Simulation summary

[HSE06] orthorhombic N2TeZr2 (Immm, No. 71): calculated electronic band gap = 1.08 eV
[HSE06] rhombohedral CaHf2MgO6 (R-3, No. 148): calculated electronic band gap = 6.72 eV
[HSE06] monoclinic LaO4V (P21/c, No. 14): calculated electronic band gap = 5.27 eV; vs expt.: optical gap 3.4 eV (roughly, from a Tauc plot that assumes an indirect gap, at room temperature, by diffuse reflectance, on a polycrystal)
[r2SCAN+rVV10] hexagonal N4NaTa3 (P63/mmc, No. 194): calculated electronic band gap = 0.00 eV
[HSE06] Cs8(SH)4(SeH)3F (Pm): calculated electronic band gap = 4.23 eV
[r2SCAN+rVV10] tetragonal GeSeTe (P-4, No. 81): calculated electronic band gap = 0.94 eV
[G0W0 with spin-orbit coupling] Al2SbAs (Pmm2): calculated electronic band gap = 1.30 eV
[r²SCAN] tetragonal Ge2Se6Sn (I-42d, No. 122): calculated electronic band gap = 2.00 eV
[HSE06] orthorhombic FHf2LiO4 (Cmcm, No. 63): calculated electronic band gap = 6.81 eV
[r²SCAN] monoclinic GaHgO2 (C2/m, No. 12): calculated electronic band gap = 0.00 eV
[HSE06] columbite-type MgV2O6 (Pbcn): calculated electronic band gap = 3.56 eV
[r²SCAN] monoclinic AuLaPtSn2 (P21/m, No. 11): calculated electronic band gap = 0.00 eV
[r²SCAN] hexagonal C3Pt2W4 (P63/mmc, No. 194): calculated electronic band gap = 0.00 eV
[HSE06] orthorhombic NO4ScZr2 (Cmcm, No. 63): calculated electronic band gap = 4.73 eV
[r2SCAN+rVV10] moissanite-6H (CSi): calculated electronic band gap = 2.36 eV; vs expt.: band gap 3.0 eV (6H, 300 K)
[GW (G0W0@r2SCAN)] orthorhombic Sc2Se2Te (Fddd, No. 70), start: r²SCAN: calculated electronic band gap = 1.23 eV